Calculated properties

When GdAl(BO3)2 (Ibam) is calculated with r2SCAN (remark: the magnetic order is undecided), the largest atomic moment is 6.91 μB, the magnetisation is 0.00 T and the lead of parallel spins over the best other order is 0.0 meV per magnetic atom.

When GdBiCr2O6 (Pmc2_1) is calculated with r2SCAN, the shear modulus is 94 GPa and the Young's modulus is 243 GPa.

When Cu3Sn2Ge3P6 (I-43m) (temperature: 600, bands: hse06, carriers: electrons, doping: 19) is calculated with phonons at Γ and the response to a field (r2SCAN), the static permittivity, as AMSET was given it is 27.6 and the polar phonon's effective energy is 18 meV.

We ran r2SCAN on Cs3Ti2S2Br7 (Cmcm) and found that its magnetic moment is 0.00 μB/atom.

We ran r2SCAN on La5Mg3N7 (P6_3/mmc) and found that its volume is 16.7 Å³/atom.

When polonium dioxide (PoO2) (Pbca) is calculated with r2SCAN, the density is 8.83 g/cm³, the energy above competing phases is -141 meV/atom and the cohesive energy is 3.71 eV/atom. Experimentally, PoO2 (Fm-3m) has a density of 8.96 g/cm³.

When Ni3Ge2 (Pmma) is calculated with r2SCAN, the rise of the highest Raman-active line for 1% of linear compression is 15.2 cm⁻¹.

When Ba4Zn4Sn19 (I-43m) (temperature: 600, bands: hse06, carriers: holes, doping: 19) is calculated with phonons at Γ and the response to a field (r2SCAN), the static permittivity, as AMSET was given it is 42.7 and the polar phonon's effective energy is 7 meV.

When Te3Se3 (R3) is calculated with r2SCANh, the volume is 33.4 Å³/atom.

When LiTiPtIn (F-43m) (temperature: 600, carriers: holes, doping: 19) is calculated with r2SCAN, the longitudinal modulus, as AMSET was given it is 219 GPa.

When CaSn(OH)2S2 (P-3m1) is calculated with QSGW with the vertex, the band gap by QSGW with the vertex is 3.27 eV and the least direct gap by QSGW with the vertex is 3.56 eV.

When LiInGaAsTe2 (Imm2) is calculated with r2SCAN+rVV10, the shear modulus is 17 GPa and the Young's modulus is 44 GPa.

When BaMgCdBiSb (P3m1) is calculated with r2SCAN, the formation energy is -0.76 eV/atom.

When ordered Ga0.25Al0.75As (Pmn2_1) is calculated with r2SCAN+rVV10, the bulk modulus is 77 GPa.

When the (10-1) surface plane of manganese tetraboride (MnB4) (P2_1/c) (no spin) is calculated with LDA, the work function is 5.05 eV.

We ran PBEsol on the (10-1) surface plane of niobium diphosphide (NbP2) (C2/m) and found that its surface energy is 1.42 J/m2.

When ordered Sn0.75Ge0.25 (P-4) (temperature: 300, bands: hse06, doping: 20) is calculated with Boltzmann transport with scattering in proportion to the density of states (r2SCAN's bands fitted to HSE06's, with spin-orbit coupling), the Seebeck coefficient with 10²⁰ holes per cm³ at 300 K, with scattering in proportion to the density of states is 36 μV/K.

We ran r2SCAN+rVV10 on Mg4Te3S (P3m1) and found that its bulk modulus is 42 GPa.

When ZrTiO4 (C2/c) is calculated with r2SCAN+rVV10, the bulk modulus is 231 GPa. Measurements on ZrTiO4 (columbite-type (alpha-PbO2), disordered cations, Pbcn) find a bulk modulus of 144 GPa (ceramic, 300 K, high-pressure x-ray diffraction).

When α-ZrSi (Pnma) is calculated with phonons alone in r2SCAN, at 300 K, the mean free path of electrons at 300 K in r2SCAN, with any correction for spin-orbit coupling is 17.1 nm and the phonon-limited resistivity at 300 K in r2SCAN, with any correction for spin-orbit coupling is 19.72 μΩ cm.

We ran r2SCAN on Fe2AlS4 (Fd-3m) and found that its formation energy is -0.73 eV/atom.

We ran r2SCAN on KSi2P3 (C2/c) and found that its volume is 22.6 Å³/atom. Experimentally, it has a volume of 22.44 Å³/atom (296 K, diffraction).

We ran Boltzmann transport at a constant relaxation time (r2SCAN's bands fitted to HSE06's, with spin-orbit coupling) on AgCuB2Se4 (I-4) (temperature: 900, bands: hse06, doping: 19) and found that its Seebeck coefficient with 10¹⁹ electrons per cm³ at 900 K from the bands alone is -419 μV/K, its conductivity mass with 10¹⁹ electrons per cm³ at 900 K is 0.53 mₑ, its complexity factor with 10¹⁹ electrons per cm³ at 900 K is 2.1, its peak power factor with electrons at 900 K for 10 fs is 76.7 μW/(cm K²), its peak power factor with electrons at 900 K for 10 fs along the best axis is 79.1 μW/(cm K²) and its ratio of the best axis's peak power factor with electrons at 900 K to the worst axis's at that doping is 1.0.

We ran r2SCAN on Zn2AuInTe4 (I-42m) (temperature: 300) and found that its lattice thermal conductivity in its best direction at 300 K by the Boltzmann equation in r2SCAN is 1.13 W/(m K), its mean lattice thermal conductivity with one isotope of each element at 300 K by the Boltzmann equation in r2SCAN is 1.04 W/(m K), its share of the heat-carrying phonons' scattering that is by four-phonon collisions at 300 K by the Boltzmann equation in r2SCAN is 30.6 %, its free path beyond which half of the heat is carried at 300 K by the Boltzmann equation in r2SCAN is 15.0 nm, its lattice thermal conductivity along a at 300 K by the Boltzmann equation in r2SCAN is 1.13 W/(m K) and its lattice thermal conductivity along b at 300 K by the Boltzmann equation in r2SCAN is 1.13 W/(m K).

We ran phonons at Γ and the response to a field (r2SCAN+rVV10) on BaAu2SnS4 (I222) and found that its static permittivity, as AMSET was given it is 11.6 and its polar phonon's effective energy is 14 meV.

We ran r2SCAN+U on HoCuO3 (Pbcm) (remark: 4f levels left out) and found that its calculated least direct gap is 1.55 eV and its calculated band gap with spin-orbit coupling is 1.26 eV.

We ran r2SCAN on Pd4AuO5 (P4_2/m) and found that its largest atomic moment is 0.30 μB, its magnetisation is 0.00 T, its size of the spin polarisation at Fermi level is 0.00 % and its lead of parallel spins over the best other order is -10 meV per magnetic atom.

We ran Meep, on r2SCAN with the gap of HSE06 on bismuth pyrotitanate (Bi2Ti2O7) (Fd-3m) and found that its wire-grid extinction ratio at 248 nm is 38.5 dB and its wire-grid transmittance at 248 nm is 42 %.

We ran r2SCAN on Ir3Bi2SeS (R3m) and found that its formation energy is -0.04 eV/atom.

When MgMn2Se2S (P3m1) (temperature: 300) is calculated with Boltzmann equation in r2SCAN, the mean width of the phonons, as a share of their frequency, in r2SCAN at 300 K is 1.4 % and the share of the lattice thermal conductivity that is tunnelling between modes at 300 K by the Boltzmann equation in r2SCAN is 2.04 %.

We ran r2SCAN on Be4SiP4 (P-43m) and found that its shear modulus is 73 GPa and its Young's modulus is 178 GPa.

We ran AMSET (on r2SCAN's bands) on PbSn5O12 (Cmmm) (wavelength: 355, thickness: 2000, diameter: 50, bias: 3, gap: HSE06, bands: semilocal) and found that its mobility of electrons in the photodiode is 295.3 cm²/(V s) and its mobility of holes in the photodiode is 12.7 cm²/(V s).